When the (0 1 0) face of ordered Sb2Se1.5Te1.5 [C2/m, #12] (4.2 Å thick film) is calculated with DFT-LDA, the theoretical electronic band gap is 1.30 eV. In the lab, bulk Sb2Se1.5Te1.5 (alloy) shows an optical gap of 0.09 eV (optical properties). We ran r2SCANh on tetragonal lead titanium oxide [P4mm, #99] and found that its theoretical electronic band gap is 2.78 eV. We ran PBE0@PBE on the (0001) face of corundum-type indium sesquioxide [R-3c, #167] (7.4 Å thick film) and found that its theoretical electronic band gap is 3.56 eV. Measurements on bulk In2O3 (corundum (α), R-3c) find an optical gap of 3.7 eV. We ran SCAN on Hf4CN3 [Pm-3m, #221] and found that its theoretical electronic band gap is 0.00 eV. When ordered Mg0.5Zn0.5O [P4/mmm, #123] is calculated with PW91, the theoretical electronic band gap is 1.53 eV. When Mg0.5Zn0.5O (alloy) is measured, the band gap is 4.5 eV (film). When the (11-20) face of RuPt [P-6m2, #187] (9.6 Å thick film) is calculated with LDA (VWN), the theoretical electronic band gap is 0.00 eV. When InGa2Al2As5 [I-4m2] is calculated with DFT (PBEsol), the theoretical electronic band gap is 0.60 eV. When PdPtCl4 [Pc, #7] is calculated with PBE+D3(BJ), the theoretical electronic band gap is 0.92 eV. When the (0 0 1) face of lithium fluoride (17.6 Å thick film) is calculated with HSE06+D3(BJ), the theoretical electronic band gap is 8.48 eV. When bulk LiF (Fm-3m) is measured, the optical gap is 12.61 eV (at an unstated temperature). We ran HSE06@PBE on the (1 1 0) face of NaAgCl2 [P4/mmm, #123] (11.0 Å thick film) and found that its theoretical electronic band gap is 3.01 eV. We ran DFT-LDA on alpha-germanium monoselenide and found that its theoretical electronic band gap is 0.60 eV. In experiments on it, the band gap is 1.16 eV (orthorhombic). When the (11-20) face of Al2NP [P3m1, #156] (3.5 Å thick film) is calculated with HSE06 hybrid DFT, the theoretical electronic band gap is 3.55 eV.